Computed values

the (0 0 1) PdAu$_{3}$Sn$_{6}$ surface [#14] (14.4 Å thin film) was studied in HSE06, where its computed band gap equals 0.00 eV.

IrPt [I41/amd] was studied in optPBE-vdW (remark: doubtful: it includes the strain energy of another functional's geometry), where its formation energy equals 0.09 eV per atom.

Cr substituting for Cu (site 1 of 2) in Cu3SbS4 [Pmn21] (1 in 12) was studied in r2SCAN, where its lattice constant a equals 7.546 Å, its lattice constant b equals 6.547 Å, its lattice constant c equals 6.349 Å, its mean distance from the doped site to its 4 nearest neighbours equals 2.126 Å and its change in volume per atom equals 1.287 %.

Within HSE06, Zn$_{2}$Y$_{3}$InGe$_{2}$N$_{8}$ [#5] (remark: doubtful: it includes the strain energy of another functional's geometry) is found to have an energy of mixing from ZnY2GeN4 and ZnIn2GeN4 in the I-42m structure of -5.374 meV/atom.

Within PBEsol, the (001) surface of SrSeO4 [P21/c] (3.5 Å film) is found to have an electron affinity of 3.13 eV.

Within PBEsol, an In atom occupying a Nb lattice site (7-fold site) in Nb$_{3}$B$_{4}$ [#12] (on 1 of 15 sublattice sites) is found to have a substitution energy of 3.93 eV.

Within PBEsol, a neutral Cd vacancy defect (site 1 of 6) in Cd$_{6}$HgS$_{3}$Te$_{4}$ [#160] (42-site supercell) is found to have a mean outward shift of the defect site's first shell of neighbours of -0.379 Å and a largest shift of a host atom of 0.383 Å.

Within r2SCAN, Te substituting for Cl in LuWO4Cl [P-1] (1 in 4) (remark: doubtful: it includes the strain energy of another functional's geometry) is found to have a substitution energy of 3.38 eV.

The (010) surface of Na5InO4 [Pmmn] (3.8 Å film) was studied in HISS (remark: doubtful: it includes the strain energy of another functional's geometry), where its surface energy equals 0.82 J/m².

the (1 0 0) K$_{2}$PdTe$_{2}$ surface [#71] (6.0 Å thin film) was studied in TASK, where its work function equals 3.17 eV.

Within r2SCAN, the (1 0 0) Cu$_{8}$In surface [#139] (11.6 Å thin film) is found to have a density of states within about 0.2 eV of the Fermi level of 0.340 states/eV per atom.

Within r2SCAN, the (1 0 0) KGdTe$_{4}$ surface [#125] (10.1 Å thin film) is found to have a surface energy of 0.41 J/m².

Within HSEsol, Sb$_{2}$S$_{2}$Se [#12] is found to have a computed widest gap near the Fermi level of 1.243 eV and a computed gap between filled and empty levels of 1.243 eV. Measurements on Sb2S2Se (alloy, Pnma) find a band gap of 1.42 eV (film, optical transmission).

Within r2SCAN, Cs2TaSBr5 [I4mm] is found to have a lattice constant a of 7.540 Å and a lattice constant c of 11.13 Å.

CaSc$_{2}$Pd$_{2}$ [#127] was studied in PET-MAD-S 1.6 (machine-learned potential), where its lowest optical phonon at the zone centre (negative if imaginary) equals 65.90 cm⁻¹.

Cs$_{3}$Ag$_{3}$P$_{2}$ [#166] was studied in HSE06, where its volume equals 32.5 Å³ per atom.